Calculations on Sn2ZrPbO6 (No. 99) with r2SCAN yield a calculated E_gap of 2.1 eV.
Calculations on LiCoFeO3 (No. 5) with PET-OMat-S (machine-learned potential) yield a volume of 9 Å³ per atom.
With HSE06, we obtain for Lu3CuO6 (No. 2) (uniaxial [010] strain of +3%, laterally clamped) a calculated E_gap of 1.8 eV.
Calculations on TaNiB2 (No. 62) with PBE yield a largest atomic spin magnetic moment of 0.000 Bohr magnetons.
Calculations on Ru2Cu7Al3 (No. 119) (+3% biaxial strain parallel to (001)) with BEEF-vdW yield an electronic density of states near the Fermi level (within about 0.4 eV) of 0.446 states/eV per atom and a largest atomic spin magnetic moment of 0.001 Bohr magnetons.
Calculations on V5Ge3 (No. 193) with r2SCAN (remark: doubtful) yield a volume of 14 Å³ per atom. As measured, it has a volume of 14.23 Å³/atom (diffraction).
With HSE06+D3, we obtain for C5H3BrN2O2 (No. 1) (under an applied pressure of 4 GPa) a volume of 10 Å³ per atom.
Calculations on Cu2CdSnSeS3 (No. 1) with B3PW91 yield a calculated min. direct gap of 1.219 eV.
With HSE06, we obtain for trirutile MgTa2O6 (uniaxial [110] strain of +3%, laterally clamped) a calculated min. direct gap of 4.365 eV, a hole effective mass mh* harmonically averaged over directions of 2.098 mₑ, a strain energy of 12.19 meV atom⁻¹ and an applied uniaxial stress (σ > 0 for tension) of 11.02 GPa. Measurements on MgTa2O6 (P42/mnm) find an optical gap of 4.28 eV (at an unstated temperature, from the absorption edge in transmission, on a single crystal).
Calculations on SiO2 (No. 141) with non-SCC DFTB (tight binding) yield a volume of 8 Å³ per atom. In experiments on SiO2 (P3221), the volume is 12.56 Å³/atom (diffraction).
Calculations on Ni3Cd (No. 139) with SevenNet-l3i5 (machine-learned potential) yield a volume of 13 Å³ per atom.
Calculations on Ba2AgLiTe2F2 (P-4m2) with HLE16 yield a me* of 0.46 mₑ.
Calculations on Ga2Al4P5As (No. 8) (+3% biaxial strain parallel to (001)) with GFN1-xTB (tight binding) yield a strain energy of 13.64 meV atom⁻¹ and a mean in-plane stress σ∥ (positive = tensile) of 3.239 GPa.
Calculations on RbTaP2O8 (No. 12) with r2SCAN (remark: doubtful) yield a hole effective mass mh* harmonically averaged over directions of 3.584 mₑ.
Calculations on Ta8SeS3 (No. 107) (under an applied pressure of 12 GPa) with BEEF-vdW yield a volume of 16 Å³ per atom.
With rev-vdW-DF2+SOC, we obtain for MgZrCoIn (No. 216) (at the lattice parameters of MgZrIrIn) a hole effective mass mh* harmonically averaged over directions of 1.124 mₑ.
Calculations on Fe2Co4Si3Ge (No. 25) (-1% uniaxial deformation along [001]) with PBEsol yield a lattice parameter a of 3.742 Å, a lattice parameter b of 4.836 Å, a cell parameter along the c axis of 6.442 Å, a density ρ of 7.183 g cm⁻³, a mean nearest-neighbour distance of 2.332 Å and a min. Si–1NN distance of 2.300 Å.
With BLYP, we obtain for Li2PbF6 (No. 162) a K0 of 48 GPa.
With optB88-vdW, we obtain for MoW3Te8 (No. 6) an electronic density of states near the Fermi level (within about 0.4 eV) of 0.266 states/eV per atom.
Calculations on Cd2HgZnS4 (No. 6) with r2SCAN yield a hole effective mass mh* harmonically averaged over directions of 0.362 mₑ.
Calculations on KFeAlH6 (P312) with HSEsol yield a me* of 1.46 mₑ.
Calculations on NaAlO2 (No. 194) with HSE06 yield a calculated E_gap of 3.2 eV.
With r2SCAN, we obtain for CoNi3Al4 (No. 123) a formation enthalpy of -0.7 eV per atom.
With r2SCAN+rVV10, we obtain for PbFBr (No. 12) a calculated min. direct gap of 3.718 eV.
With r2SCAN+rVV10, we obtain for VSnS3Se (No. 6) an average nearest-neighbor distance at the 6-coordinate V site of 2.460 Å.
With MACE-MPA-0 (machine-learned potential), we obtain for Cr4Ru (No. 87) a formation enthalpy of 0.1 eV per atom.
With HSE06, we obtain for Nb3O5 (No. 1) a calculated min. direct gap of 0.487 eV.
With PBEsol, we obtain for La4SiGe3 (No. 8) a min. optical phonon freq. at Γ (imag. as negative) of 75.72 cm-1.
With PBEsol, we obtain for Cd3Be2Se4Te (No. 160) (remark: without LO-TO splitting) a maximum zone-center phonon frequency (no LO-TO splitting) of 524 cm-1.
With rSCAN, we obtain for MgZnTe2O8 (No. 3) (at the lattice parameters of MgZnW2O8) (remark: doubtful) a hole effective mass mh* harmonically averaged over directions of 2.816 mₑ.
Calculations on MoNbCo2Si4 (No. 115) with SevenNet-0 (machine-learned potential) yield a min. optical phonon freq. at Γ (imag. as negative) of -94.47 cm-1.
With sX-LDA, we obtain for Cs2TeCl4I2 (No. 87) a calculated min. direct gap of 2.150 eV.